MACE-MPA-0 (machine-learned potential) predicts that zinc blende GaSb (F-43m) (+3% uniaxial strain along [001]) has a volume of 30.1 Å³/atom. GGA-PBE gives half-Heusler MnNiSb (F-43m) a wavenumber of the lowest-lying optical phonon at the Brillouin zone centre (negative if imaginary) of 174.8 cm^-1. CHGNet 0.3.0 (machine-learned potential) predicts that tetragonal Ruddlesden-Popper Sr3Hf2O7 (+1.2% uniaxial strain along [110]) has a total energy per atom referenced to zero strain of 0.795 meV per atom and a σ (uniaxial, tension positive) of 1.468 GPa. MACE-MPA-0 (machine-learned potential) predicts that CsS2O6 (Fd-3m) (remark: without LO-TO splitting) has a highest Γ-point phonon frequency of 702 cm^-1. PET-OMat-S (machine-learned potential) predicts that Sn2GePb5 (P3m1) (+0.75% uniaxial strain along [0001]) has a total energy per atom referenced to zero strain of 0.303 meV per atom and a σ (uniaxial, tension positive) of 0.326 GPa. GGA-PBE gives SnSi5C6 (P3m1) an average electron effective mass of 0.46 m_e. GGA-PBE gives MgZnO2 (P3m1) (-3% biaxial strain in the (0001) plane) an average electron effective mass of 0.28 m_e. Measurements on TlHg3 (Pm-3m) find a volume of 24.72 Å³/atom (diffraction). PET-OMat-S (machine-learned potential) gives TlHg3 (Pm-3m) a volume of 29.4 Å³/atom. GGA-PBEsol predicts that perovskite ZnGeO3 (Pnma) has a structural energy difference relative to the R3c form of 18.46 meV per atom. vdW-DF-C09 predicts that BaSrF2Br2 (R-3m) (on the lattice of BaSrF2Cl2) has an average electron effective mass of 0.76 m_e. rev-vdW-DF2 predicts that an isolated sheet of SnGeSe2 (remark: doubtful) has an electron affinity of 3.95 eV. GFN1-xTB (tight binding) gives GeSi2N4 (Imma) (+2.4% uniaxial strain along [100]) a volume of 9.6 Å³/atom. LDA predicts that PdNi5Al6 (C2/m) (-0.75% biaxial strain in the (010) plane) has a DOS within ~0.4 eV of E_F of 0.403 states/eV per atom. PET-OMat-S (machine-learned potential) gives Ta3VO10 (Pm) (+1% uniaxial strain along [100]) a total energy per atom referenced to zero strain of 0.851 meV per atom and a σ (uniaxial, tension positive) of 1.911 GPa. GGA-PBE gives MgHgZn2Te4 (P-4m2) an orientationally averaged effective hole mass (harmonic average) of 0.166 m_e. GGA-PBEsol gives ScInGa2O6 (P-3m1) an average electron effective mass of 0.29 m_e. r²SCAN predicts that SiGe5N8 (Pm) (remark: doubtful: it includes the strain energy of another functional's geometry) has a formation energy from the elements of -0.33 eV/atom. GGA-PBEsol gives CrFeCuIn (P4mm) (at 2 GPa) (remark: not the ground state) a volume of 13.8 Å³/atom. GGA-PBEsol gives Lu2GaScSe6 (P-6m2) a volume of 26.1 Å³/atom. GW (G₀W₀@PBE) predicts that NaSbSeTe (P3m1) has a theoretical band-gap energy of 0.58 eV. PBE+D3(BJ) gives ZrPtSe4 (P2/m) (+2.25% shear strain between [001] and [010]) a wavenumber of the lowest-lying optical phonon at the Brillouin zone centre (negative if imaginary) of -114.3 cm^-1. GGA-PBEsol gives InGaAl2N4 (Pm) (-1.2% biaxial strain in the (010) plane) an average electron effective mass of 0.20 m_e. revTPSS gives Ta2VC3 (I4/mmm) (+0.75% biaxial strain in the (001) plane) a volume of 10.6 Å³/atom. PET-MAD-S 1.6 (machine-learned potential) gives Hg2Zn3S4Se (R3m) an incompressibility of 63 GPa.